Simulation summary

BaSr4N2S2 in C2/m
functional: HSE06
volume: 26 A^3/atom

L21 TiCu2Al
functional: LDA
volume: 13 A^3/atom
experimental value: volume = 13.66 Å³/atom (diffraction)

LiMg2Ir3Ni3Ga3 in Imm2
functional: PET-OMat-S (machine-learned potential)
volume: 13 A^3/atom

InAlBP3 in P3m1
functional: MACE-MPA-0 (machine-learned potential)
volume: 20 A^3/atom